DFT results

| formula | space group | system | experimental value | functional | remark | result |
|---|---|---|---|---|---|---|
| CdI2-type hafnium diselenide | - | +1.5% biaxial strain parallel to (0001) | - | CHGNet 0.3.0+D3(BJ) (machine-learned potential) | - | wavenumber of the lowest-lying optical phonon at the Brillouin zone centre (negative if imaginary) 92.69 cm^-1 |
| lanthanum yttrium oxide | P3m1 | - | - | PBE | - | VRH shear modulus G 30.76 GPa; Hill-averaged Young's modulus 85.05 GPa; C11 206.1 GPa; C12 131.1 GPa; C13 78.98 GPa |
| Sr$_3$HfZr$_2$O$_9$ | P4/mmm | +2% [001] uniaxial strain, lateral dimensions fixed | - | HSE06@PBE | - | calculated smallest valence-to-conduction band gap at the same k-point 5.580 eV |
| NaAlSi$_2$N$_4$ | I$\bar{4}$ | - | - | PET-OMAD-S+D3(BJ) (machine-learned potential) | without LO-TO splitting | maximum zone-center phonon frequency (no LO-TO splitting) 872 cm^-1 |
| MgZn$_2$O$_3$ | Imm2 | - | - | rigid-ion Morse (force field) | - | total energy minus that of the C2 configuration in which 56% of pairs are unlike -0.250 meV/atom |
| iridium | Im$\bar{3}$m | - | - | PBEsol | doubtful | DOS within ~0.2 eV of E$_F$ 1.763 states/eV per atom |
| β-strontium bromide | - | - | SrBr2 (P4/n): volume 32.22 Å³/atom (diffraction) | MACE-MPA-0 (machine-learned potential) | - | mean atomic volume 34 Å³ per atom |
| ordered Si$_{0.5}$Ge$_{0.5}$O$_2$ | F$\bar{4}$3m | - | - | HSE06 | - | calculated smallest valence-to-conduction band gap at the same k-point 5.783 eV |